Formula; Symmetry; System; Functional; Remark; Result; lab value
Sc2InAlO6; R3; -; DFT (PBE); -; bulk modulus B0 174 GPa; -
Zn₂MgS₂Te; Imm2, No. 44; -; DFT (PBE); -; "directionally averaged hole effective mass (harmonic mean) 0.598 mₑ; polycrystalline shear modulus in the Voigt-Reuss-Hill approximation 22.44 GPa; modulus of elasticity (Hill average) 59.13 GPa; Hill-averaged Poisson ratio 0.318; longitudinal sound velocity vl (polycrystalline) 4.600 km/s"; -
In2B3N5; Fmm2; at 0.5 GPa; rev-vdW-DF2; -; calculated bandgap 1.8 eV; -
caesium tetrafluoroaluminate; I4̄m2, No. 119; -; DFT (PBEsol); doubtful; "average nearest-neighbor distance ⟨dNN⟩ 1.918 angstrom; cell length a 7.560 angstrom; c-axis lattice parameter 4.021 angstrom; ⟨d⟩ from the Al site to its 4 NNs 1.696 angstrom"; -
lithium beryllium arsenide (LiBeAs); P4/nmm, No. 129; -; GW (G₀W₀@PBE); -; calculated lowest direct band-gap energy E_dir 2.061 eV; -
Pb₃In₅ intermetallic; C222, No. 21; -; PET-MAD-S 1.6 (machine-learned potential); without LO-TO splitting; ω_max(Γ) 125 1/cm; -
tantalum molybdenum silicide (TaMoSi₂); R3̄m, No. 166; -; DFT (r2SCAN); -; calculated bandgap 0.0 eV; -
CuZr intermetallic; Cm, No. 8; +3% biaxial strain in the (010) plane; DFT (r2SCAN); -; density of electronic states g(E) within roughly 0.2 eV on either side of the Fermi level 0.939 states/eV per atom; -
ordered InP₀.₆As₀.₄; I4̄m2, No. 119; -0.5% uniaxial strain along [100]; DFT (PBE); -; calculated bandgap 0.0 eV; InP0.6As0.4 (alloy, F-43m): band gap 0.93 eV (film, 4 K, photoluminescence)
octalithium plumbate; R3̄, No. 148; -; DFT (PBE); doubtful; refractive index difference ne − no 0.065; -
SnSi₅Ge₆; Cm, No. 8; -2.4% uniaxial strain along [100]; PET-OMAD-S (machine-learned potential); -; "strain energy 5.041 meV/atom; uniaxial normal stress (compression negative) -2.965 GPa"; -
beta-gallium mononitride; -; -1.2% biaxial strain in the (001) plane; GW (G₀W₀@PBE); -; calculated lowest direct band-gap energy E_dir 2.981 eV; unstrained GaN (cubic, F-43m): band gap 3.3 eV
ordered CoGe₁.₇₅Si₀.₂₅; C2, No. 5; -1.5% uniaxial strain along [100]; PET-OMat-S (machine-learned potential); -; "strain energy 1.687 meV/atom; uniaxial normal stress (compression negative) -2.511 GPa"; -
tantalum titanium iridium oxide (TaTi₂IrO₈); Pmmm, No. 47; -; PET-OMat-S (machine-learned potential); -; lowest optical-branch frequency at the BZ center (negative for an imaginary mode) -182.6 1/cm; -
Mn₄Ni₃Pd intermetallic; Im3̄m, No. 229; +3% biaxial strain in the (111) plane; DFT-LDA; -; "density of electronic states g(E) within roughly 0.4 eV on either side of the Fermi level 0.863 states/eV per atom; maximum atom-resolved spin moment 3.177 μ_B; ⟨σ∥⟩ (tension positive) 10.61 GPa"; -
Pt₂AuSn intermetallic; Fm3̄m, No. 225; -; SevenNet-l3i5 (machine-learned potential); -; average volume per atom 18 Å³ per atom; -
ordered In₀.₈Al₀.₂N; C2/m, No. 12; +2% biaxial strain in the (001) plane, other dimensions held; DFT (PBEsol); -; calculated bandgap 0.2 eV; -
LiInCo4Se8; F-43m; -; DFT-LDA; -; ΔEf -0.3 eV per atom; -
tantalum tungsten molybdenum carbide (Ta₂WMo₃C₆); Cm, No. 8; +4.5% uniaxial strain along [001]; DFT-LDA; -; calculated bandgap 0.0 eV; -
HfZrCN; R3m; -3% biaxial strain in the (0001) plane; DFT (PBE); -; "density of electronic states g(E) within roughly 0.2 eV on either side of the Fermi level 0.240 states/eV per atom; average vF 8.533 10⁵ m/s"; -
bismuth sulphide; -; 2D sheet, on the lattice of Bi2Se3; DFT (PBE); -; electron affinity 5.7 eV; -
rock-salt AgF; Fm-3m; -; MS2; -; average vF 2.081 10⁵ m/s; -
ZnTe; P6422; -; DFT-LDA; -; lowest optical-branch frequency at the BZ center (negative for an imaginary mode) 47.33 1/cm; -
AgIn; R-3m; -; DFT (PBEsol); -; ΔEf 0.0 eV per atom; -
AuAgPb3; C2; -3% uniaxial strain along [001]; DFT (r2SCAN); -; "maximum first-shell Pb–neighbour separation r_max 3.815 angstrom; average lateral strain 1.922 %"; -
GaAlB₂N₄; Amm2, No. 38; +2% uniaxial strain along [001]; HSE06@PBE; -; calculated lowest direct band-gap energy E_dir 4.663 eV; -
GaNi₃ intermetallic; Pm3̄m, No. 221; -; DFT-LDA; -; total magnetic moment per atom 0.2 μB per atom; "GaNi3 (Pm-3m): saturation moment per atom 0.122 μB (doped with 1 at.% Fe; printed per Fe atom, magnetization)"
ordered In₀.₇₅Ga₀.₂₅N; P3m1, No. 156; -; DFT (PBE); -; ΔE relative to Pm 17.00 meV/atom; -
hafnium titanium vanadium nitride (HfTiVN₃); P3̄m1, No. 164; P-3m1 order with 33% unlike pairs; PET-MAD-S 1.6 (machine-learned potential); -; "polycrystalline shear modulus in the Voigt-Reuss-Hill approximation 141.3 GPa; modulus of elasticity (Hill average) 358.2 GPa; max. Γ phonon freq. (computed cell) 609.5 1/cm; energy relative to the P3m1 ordering 7.009 meV/atom; Hill-averaged Poisson ratio 0.267; longitudinal sound velocity vl (polycrystalline) 7.082 km/s"; -
hafnium vanadium selenide (Hf₂VSe₆); -; 2D sheet, -2.4% biaxial strain in its plane; DFT (PBEsol); -; "density of electronic states g(E) within roughly 0.2 eV on either side of the Fermi level 0.495 states/eV per atom; spin polarization near the Fermi level 60.71 %; maximum atom-resolved spin moment 1.001 μ_B; strain energy 11.31 meV/atom; mean in-plane 2D stress (positive = tensile) -2.036 N/m"; -
B11 ZrAg; P4/nmm; -1% biaxial strain in the (100) plane; DFT-LDA; -; calculated bandgap 0.0 eV; -
LiIn intermetallic; Pm3̄m, No. 221; on the lattice of RhIn; DFT (PBE); -; "density of electronic states g(E) within roughly 0.2 eV on either side of the Fermi level 0.258 states/eV per atom; average vF 12.80 10⁵ m/s; polycrystalline shear modulus in the Voigt-Reuss-Hill approximation 31.86 GPa; modulus of elasticity (Hill average) 81.43 GPa; C11 80.38 GPa; C12 51.51 GPa"; -